Simulation summary

r2SCAN predicts that Sc3 Se4 (space group #65) has a resistivity rise at 300 K of 0.37 % per K, a resistivity at 77 K of 3.5 μΩ cm, a resistivity of 8nm wire along best of three axes at 300 K of 48 μΩ cm, a current weighted mean free path at 300 K of 9.5 nm, a Drude lifetime at 300 K of 15 fs and an electronic thermal conductivity by Wiedemann Franz at 300 K of 26 W/(m K).

r2SCAN+rVV10 and r2SCAN gives HfNI (space group R-3m) a hole Frohlich coupling of 1.05, a hole polaron binding of 49 meV, a hole polaron mass of 1.0 m_e and a mean longitudinal polar phonon of 47 meV.

r2SCAN predicts that Ag1 O12 P3 Zr2 (space group #167) has a vibrational free energy (50 K) of 86 meV/atom, a vibrational free energy (100 K) of 84 meV/atom, a vibrational free energy (200 K) of 73 meV/atom, a vibrational free energy (298 K) of 55 meV/atom, a vibrational free energy (600 K) of -30 meV/atom and a vibrational free energy (1000 K) of -195 meV/atom.

r2SCAN+U predicts that ZnInMoF6 (space group P312) (at 300 K) has a frequency below which heat is carried in 100 nm grains (50%) of 72 cm-1 and a frequency below which heat is carried in 100 nm grains (90%) of 208 cm-1.

HSE06 gives rock-salt AgCl (space group Fm-3m) an electronic permittivity of 4.18, a refractive index of 2.05, a birefringence of 0.000, a reflectance below the gap of 0.118 and an electronic polarisability of 5.24 Å³ per formula unit. When AgCl (Fm-3m) is measured, the electronic permittivity is 4.2 (rocksalt) and the refractive index is 2.071 (at 589.3 nm).

r2SCAN+U and HSE06 predicts that Ca1 O4 V2 (space group #11) has an electronic permittivity of 4.17, an ionic permittivity of 7.57, a refractive index of 2.04, a birefringence of 0.342, a reflectance below the gap of 0.117 and an electronic polarisability of 10.3 Å³ per formula unit.

HSE06 predicts that Ti(TeO3)2 (space group P21/c) has an electronic permittivity of 4.21, a refractive index of 2.05, a birefringence of 0.145, a reflectance below the gap of 0.119 and an electronic polarisability of 17.0 Å³ per formula unit.

r2SCAN and HSE06 gives Al1 Ir1 La1 O6 (space group #163) a highest polar longitudinal frequency of 752 cm-1.

r2SCAN predicts that O6 Rh1 Sr3 Yb1 (space group #167) (at a temperature of 600 K) has a lattice thermal conductivity of 2.7 W/(m K), an isotopically pure lattice thermal conductivity of 2.7 W/(m K), a lattice thermal conductivity in 100 nm grains of 2.3 W/(m K), a lattice thermal diffusivity of 0.97 mm²/s, an isochoric heat capacity of 2.81 MJ/(m³ K) and a heat capacity weighted anharmonic linewidth percent of frequency of 3.8.

r2SCAN+rVV10 gives S2 Si1 (space group #14) a percent change of axes for 1 percent of volume (a) of 0.46, a percent change of axes for 1 percent of volume (b) of 0.39 and a percent change of axes for 1 percent of volume (c) of 0.11.

r2SCAN predicts that Cu1 Eu1 F1 S1 (space group #129) (remark: without LO-TO splitting) has a top optical phonon of 323 cm-1.

r2SCAN predicts that Ag1 Ba2 Cu1 F2 Se2 (space group #115) (remark: has imaginary modes) has a most imaginary phonon frequency of -24 cm-1, a highest phonon frequency of 344 cm-1 and a highest longitudinal phonon frequency at gamma of 344 cm-1.